SnRhLiO$_4$ [Imma, no. 74] by HSE06 => enthalpy of formation -1.55 eV/atom
Sc6SbSe3 [P21/m] by r²SCAN => enthalpy of formation -1.28 eV/atom
Bi$_2$ZnFe$_2$O$_{10}$H$_2$ [P2$_1$/c, no. 14] by r²SCAN+U => enthalpy of formation -1.15 eV/atom
BiZrH [P$\bar{6}$m2, no. 187] by optB86b-vdW => enthalpy of formation -0.48 eV/atom
NbLi$_3$S$_4$ [P$\bar{4}$3m, no. 215] by HSE06 => enthalpy of formation -1.27 eV/atom
gamma-AlTi [P4/mmm, no. 123] by PBEsol => enthalpy of formation -0.40 eV/atom [experiment: formation enthalpy = -72.7 kJ/mol]
Sc3Co2ZnIn3 [P-6] by r²SCAN => enthalpy of formation -0.38 eV/atom
ZrCu$_2$Sr$_2$S$_5$ [C2/m, no. 12] by r²SCAN => enthalpy of formation -1.65 eV/atom
wurtzite MgSe [P6$_3$mc, no. 186] by HSE06 => enthalpy of formation -1.42 eV/atom [experiment: MgSe (rocksalt, Fm-3m): formation enthalpy = -272.3 kJ/mol (298 K)]
Y$_2$O$_2$Se [P$\bar{3}$m1, no. 164] by HSE06 => enthalpy of formation -3.29 eV/atom
InSrAs [P4/nmm, no. 129] by r²SCAN+rVV10 => enthalpy of formation -0.89 eV/atom
RhFeLaSi$_2$ [P4/nmm, no. 129], spin-paired calculation by r²SCAN => enthalpy of formation -0.78 eV/atom